| Compound | Symmetry | System | experiment | Functional | Atomic volume [Å^3/atom] |
|---|---|---|---|---|---|
| Zn2SeTe | Pm | -0.75% biaxial strain in the (001) plane | - | PBEsol | 24.7 |
| ThCr2Si2-type LaCo2Si2 | I4/mmm | - | volume 16.27 Å³/atom (diffraction) | PET-OMat-S (machine-learned potential) | 16.1 |